1. Y2Ir4InGe3 (P-4m2, tetragonal): PET-OMat-S (machine-learned potential) volume 18.8 A^3/atom
2. CH2As4 (P1, triclinic): HSE06+D3 volume 20.0 A^3/atom
3. TiTa3 (Fm-3m, cubic): DFT-LDA volume 16.8 A^3/atom
4. MgCdZn4O6 (P3, trigonal), -1.5% biaxial strain parallel to (0001): HSE06 hybrid DFT volume 12.4 A^3/atom
5. CdCr2Si2O8 (P-3c1, trigonal): PBE+U volume 13.8 A^3/atom
6. USbAs (P4/nmm, tetragonal): PET-OMat-S (machine-learned potential) volume 24.2 A^3/atom [measured: volume 24.32 Å³/atom (diffraction)]
7. MoGa2 (P6222), -0.75% biaxial strain in the (0001) plane: DFT (PBEsol) volume 17.2 A^3/atom
8. NiAuSn8 (C222, orthorhombic): PET-OMat-S (machine-learned potential) volume 25.0 A^3/atom
9. Rh8Cu (I4/mmm), at 4 GPa: r2SCAN meta-GGA volume 13.4 A^3/atom
10. Lu3O4At (P4/mmm, tetragonal): SCAN volume 17.1 A^3/atom
11. Ho3MnCrSe7 (P63): DFT (PBE) volume 23.7 A^3/atom
12. HgMg2S2Te (P3m1, trigonal), uniaxial strain ∥ [0001]: +1%: PET-OMAD-S (machine-learned potential) volume 26.6 A^3/atom
13. ScLaAl2O6 (P-3m1, trigonal): SevenNet-l3i5+D3(BJ) (machine-learned potential) volume 11.8 A^3/atom
14. Be2STe (I-42d, tetragonal): SCAN0 volume 17.9 A^3/atom
15. In3AlP2Sb2 (Amm2, orthorhombic): r2SCAN meta-GGA volume 28.7 A^3/atom
16. technetium(VI) fluoride (TcF6) (R-3, rhombohedral), at p = 4 GPa: DFT-LDA volume 10.7 A^3/atom
17. IrAsTe (Pca21), -1.5% uniaxial strain along [010]: r2SCAN meta-GGA volume 19.8 A^3/atom
18. Co2Cu2GaSb (P-6m2): DFT (PBEsol) volume 12.9 A^3/atom
19. InGa6Sb7 (R3): HSE06 hybrid DFT volume 29.7 A^3/atom
20. CoReSe4 (Cmmm, orthorhombic): DFT-LDA volume 19.2 A^3/atom
21. Pd6CoAl2 (Fmmm, orthorhombic): DFT (PBEsol) (remark: not the ground state) volume 13.9 A^3/atom
22. Zr4SnC2Se (P-6m2, hexagonal), -0.75% biaxial strain parallel to (0001): r2SCAN meta-GGA volume 17.2 A^3/atom
23. CaNiF6 (R-3, rhombohedral), +1.2% biaxial strain parallel to (11-20): r2SCAN meta-GGA volume 12.8 A^3/atom
24. calcium nickel nitride (CaNiN) (P4/mmm, tetragonal), uniaxial strain ∥ [001]: +0.8%: MACE-MPA-0 (machine-learned potential) volume 15.0 A^3/atom [measured: unstrained CaNiN (P42/mmc): volume 14.98 Å³/atom (diffraction)]
25. LaIn2BiSe4 (P2/m, monoclinic), -2.4% biaxial strain parallel to (010): r2SCAN meta-GGA volume 29.6 A^3/atom
26. HfTi3C3Si (R3m), +1% uniaxial strain along [0001]: r2SCAN meta-GGA volume 12.4 A^3/atom
27. HfTi3Si2Ge2 (Pm), +1.5% uniaxial strain along [001]: r2SCAN meta-GGA volume 16.0 A^3/atom
28. V4O9 (Pnma, orthorhombic), uniaxial strain ∥ [010]: +1%: DFT (PBEsol) volume 11.2 A^3/atom [measured: unstrained V4O9 (Pnma): volume 11.76 Å³/atom (diffraction)]
29. NiGe4 (P3121), +1% biaxial strain in the (0001) plane: DFT (PBEsol) volume 16.6 A^3/atom
30. CuNbO3 (P2_1/c, monoclinic), -1% biaxial strain parallel to (001): DFT (PBEsol) volume 10.8 A^3/atom [measured: unstrained CuNbO3 (C2/m): volume 13.54 Å³/atom (diffraction)]
31. PbS (P63mc), -1% biaxial strain in the (0001) plane: rev-vdW-DF2 volume 29.3 A^3/atom [measured: unstrained PbS (Fm-3m): volume 26.06 Å³/atom (250 K, diffraction)]
32. Fe3Co4Si2 (P-3m1): SevenNet-l3i5 (machine-learned potential) volume 11.0 A^3/atom